First-principles data

compound  symmetry  system  theory  remark  result  experiment
CdI2-type CoBr2  -  -  HSE  of the electrons alone, at long wavelengths  refractive index 1.86; birefringence 0.321  -
zinc-blende ZnSe  F-43m, cubic  -  r²SCAN+D3  of the electrons alone, at long wavelengths  refractive index 2.53; birefringence 0.000  refractive index 2.4 (mean value)
CdGeP2 chalcopyrite  -  -  r²SCAN  of the electrons alone, at long wavelengths  refractive index 3.28; birefringence 0.0299  refractive index 3.15 (chalcopyrite, at 10600 nm), size of the birefringence 0.0135 (at 2100 nm, optically positive, prism)
K2Mo3O10 (potassium molybdenum oxide)  C2/c, monoclinic  -  GGA-PBEsol  of the electrons alone, at long wavelengths  refractive index 1.81; birefringence 0.101  -
CaNb2O6 (calcium niobium oxide)  Pbcn, orthorhombic  r2SCAN-D4 optimized structure  r²SCAN  of the electrons alone, at long wavelengths  refractive index 2.10; birefringence 0.119  refractive index 2.18 (fersmite, single crystal, greatest principal value)
Ba2CoWO6 (barium cobalt tungsten oxide)  Fm-3m, cubic  -  PBEsol+U  of the electrons alone, at long wavelengths, on the crystal relaxed again in that  refractive index 2.28  -
CaCuP2O7  P21/c, monoclinic  r2SCAN+D3 geometry  HSE  on the structure from r²SCAN+D3, of the electrons alone, at long wavelengths  refractive index 1.69; birefringence 0.0585  -
lime (CaO)  -  based on the r2SCAN crystal structure  r²SCAN with independent particles and G0W0's gap, at 589 nm  -  refractive index 1.78; birefringence 0.000  refractive index 1.838 (lime, at 589 nm)
calciotantite (CaTa4O11)  -  -  RPBE  of the electrons alone, at long wavelengths  refractive index 2.27; birefringence 0.0514  -
bromellite (BeO)  -  r2SCAN-D4 optimized structure  r²SCAN  of the electrons alone, at long wavelengths  refractive index 1.72; birefringence 0.0159  refractive index 1.719 (bromellite (wurtzite type), at 589 nm), size of the birefringence 0.015 (bromellite, at 589 nm)
wurtzite CdSe  P63mc, hexagonal  at the r2SCAN+rVV10 geometry  r²SCAN+rVV10 with independent particles and G0W0's gap  at long wavelengths  refractive index 2.42; birefringence 0.00925  refractive index 2.5 (single crystal, at 10000 nm), size of the birefringence 0.019 (single crystal, positive (ne > no))
bixbyite In2O3  Ia-3  on the r2SCAN structure  GGA-PBEsol  on the structure from r²SCAN, of the electrons alone, at long wavelengths  refractive index 2.22; birefringence 0.000  refractive index 2.08 (cubic, Tl2O3 type, at 589.3 nm)